monoclinic ordered SnPtS3Te0.5Se0.5 [Cm, #8]; r²SCAN+D3(BJ); atomic volume 22.5 A^3/atom
ZrTaB4 [P6/mmm], 1 + 1 superlattice; PET-MAD-S 1.6 (machine-learned potential); atomic volume 9.7 A^3/atom
MoNb2N3 [Cm]; BEEF-vdW; atomic volume 10.7 A^3/atom
YLuZrP3 [Cmcm]; r2SCAN meta-GGA; atomic volume 20.6 A^3/atom
cubic lithium tetraselenophosphate [P-43m, #215]; DFT (PBEsol); atomic volume 30.2 A^3/atom
rhombohedral ordered Zn0.25Hg0.75S [R3m, #160]; BEEF-vdW; atomic volume 25.9 A^3/atom
rhombohedral ordered In0.75Ga0.25As0.25Sb0.75 [R3m, #160]; HISS; atomic volume 31.2 A^3/atom
PbSnO3 [R3m]; HSE12s; atomic volume 13.6 A^3/atom [expt.: PbSnO3 (Fd-3m): volume = 15.39 Å³/atom (diffraction)]